Crystal & Space group & expt. & Functional & Mean atomic volume [Å^3/atom] \\
\hline
rutile HfO$_2$ & - & HfO2 (P21/c): volume = 11.53 Å³/atom (diffraction) & CHGNet 0.3.0 (machine-learned potential) & 12.7 \\
LiScO2 & P63/mmc & - & MACE-MPA-0 (machine-learned potential) & 12.8 \\